G₀W₀@r2SCAN run on Al2VO8P (space group C2, monoclinic) finished: minimum over k of E_c(k) − E_v(k) in r2SCAN-based G0W0 = 7.33 eV, offset of the smallest direct gap above the band gap in G0W0 starting from r2SCAN = 0.09 eV
G₀W₀@r2SCAN run on ScLi2CsO3 (space group Ama2, orthorhombic) finished: minimum over k of E_c(k) − E_v(k) in r2SCAN-based G0W0 = 5.84 eV, offset of the smallest direct gap above the band gap in G0W0 starting from r2SCAN = 0.00 eV
G₀W₀@r2SCAN run on Rb2BeSiO4 (space group P63mc) finished: minimum over k of E_c(k) − E_v(k) in r2SCAN-based G0W0 = 6.68 eV, offset of the smallest direct gap above the band gap in G0W0 starting from r2SCAN = 0.00 eV
G₀W₀@r2SCAN run on titanium oxide sulfate (TiO(SO4)) (space group Pnma, orthorhombic) finished: minimum over k of E_c(k) − E_v(k) in r2SCAN-based G0W0 = 5.87 eV, offset of the smallest direct gap above the band gap in G0W0 starting from r2SCAN = 0.04 eV
G₀W₀@r2SCAN run on InMg4PTe4 (space group Cmc2_1, orthorhombic), start: r²SCAN finished: minimum over k of E_c(k) − E_v(k) in r2SCAN-based G0W0 = 3.31 eV, offset of the smallest direct gap above the band gap in G0W0 starting from r2SCAN = 0.00 eV
G₀W₀@r2SCAN run on tolovkite (IrSbS) (space group P2_13, cubic), start: r²SCAN finished: minimum over k of E_c(k) − E_v(k) in r2SCAN-based G0W0 = 2.19 eV, offset of the smallest direct gap above the band gap in G0W0 starting from r2SCAN = 0.17 eV
G₀W₀@r2SCAN run on Na3ScV2O8 (space group Pnnm) finished: minimum over k of E_c(k) − E_v(k) in r2SCAN-based G0W0 = 5.85 eV, offset of the smallest direct gap above the band gap in G0W0 starting from r2SCAN = 0.00 eV
G₀W₀@r2SCAN run on Ba2VReO8 (space group I-4) finished: minimum over k of E_c(k) − E_v(k) in r2SCAN-based G0W0 = 4.26 eV, offset of the smallest direct gap above the band gap in G0W0 starting from r2SCAN = 0.02 eV
G₀W₀@r2SCAN run on ordered Mg0.5Zn0.5SiN2 (space group Pc, monoclinic), start: r²SCAN finished: minimum over k of E_c(k) − E_v(k) in r2SCAN-based G0W0 = 6.03 eV, offset of the smallest direct gap above the band gap in G0W0 starting from r2SCAN = 0.54 eV
G₀W₀@r2SCAN run on cadmium hydroxide fluoride (Cd(OH)F) (space group Pnma, orthorhombic), start: r²SCAN finished: minimum over k of E_c(k) − E_v(k) in r2SCAN-based G0W0 = 4.83 eV, offset of the smallest direct gap above the band gap in G0W0 starting from r2SCAN = 0.00 eV
G₀W₀@r2SCAN run on B3As2P (space group Cmc2_1, orthorhombic), start: r²SCAN finished: minimum over k of E_c(k) − E_v(k) in r2SCAN-based G0W0 = 1.95 eV, offset of the smallest direct gap above the band gap in G0W0 starting from r2SCAN = 0.03 eV
G₀W₀@r2SCAN run on VCu2RbS4 (space group Ama2, orthorhombic), start: r²SCAN finished: minimum over k of E_c(k) − E_v(k) in r2SCAN-based G0W0 = 2.09 eV, offset of the smallest direct gap above the band gap in G0W0 starting from r2SCAN = 0.07 eV [lab value: band gap 1.45 eV (optical measurement)]